Calculated properties

We ran DFT (PBE) on Cl6LiTi2 (space group Fdd2) and found that its volume is 22.8 Å³ per atom.

When SrSi2 (P4132) is measured, the volume is 23.26 Å³/atom (diffraction). We ran DFT (r2SCAN) on SrSi2 (space group Pmmn) and found that its volume is 23.1 Å³ per atom.